PBEsol predicts that GaIn₂P₃ (space group I4̄m2) ((110) biaxial strain, ε = -2%) has a volume of 23 Å³ per atom. PBEsol predicts that NiCoFe₂B₄ (space group Pm) (shear strain of +1.8% between the [001] and [010] directions) has a net magnetic moment of 0.1 μB per atom. PET-OMat-S (machine-learned potential) predicts that Al₄Sb₃Bi (space group Cm) has a lowest optical phonon at the zone centre (negative if imaginary) of 37.51 cm⁻¹. r2SCAN gives SbBN₂ (space group R3m) a density of states within about 0.2 eV of the Fermi level of 0.216 states/eV per atom and a mean Fermi velocity of 5.180 10⁵ m/s. HSEsol predicts that TiGe₂O₆ (space group C222) has a theoretical band gap of 5.5 eV. Stillinger-Weber (force field) predicts that 10H-ZnS (space group P6₃mc) ((101̄0) biaxial strain, ε = +1%) has an energy relative to the unstrained cell of 1.139 meV/atom and a mean in-plane stress, positive in tension of 0.913 GPa. rigid-ion Morse (force field) gives Ti₂ZrBa₃O₉ (space group P4/mmm) a volume of 14 Å³ per atom. PBE predicts that an isolated sheet of NbS₂ (using the MoS₂ cell parameters) has a work function of 5.3 eV. PBE+D3 predicts that Ag2Se (space group Pn-3m) (remark: doubtful) has a volume of 30 Å³ per atom. Experiment gives Ag2Se (P212121) a volume of 19.80 Å³/atom (diffraction). PBE gives Mo2HfCN2 (space group P3m1) (remark: doubtful: it includes the strain energy of another functional's geometry) a formation energy of -0.5 eV per atom. SevenNet-0 (machine-learned potential) gives SnTiTe₄ (space group P2/m) (remark: doubtful: it includes the strain energy of another functional's geometry) a formation energy of -0.5 eV per atom. HSE06@PBE gives cubic AlSb a theoretical smallest direct gap of 1.922 eV. Measurements on it find a smallest direct gap of 2.22 eV (300 K, optical).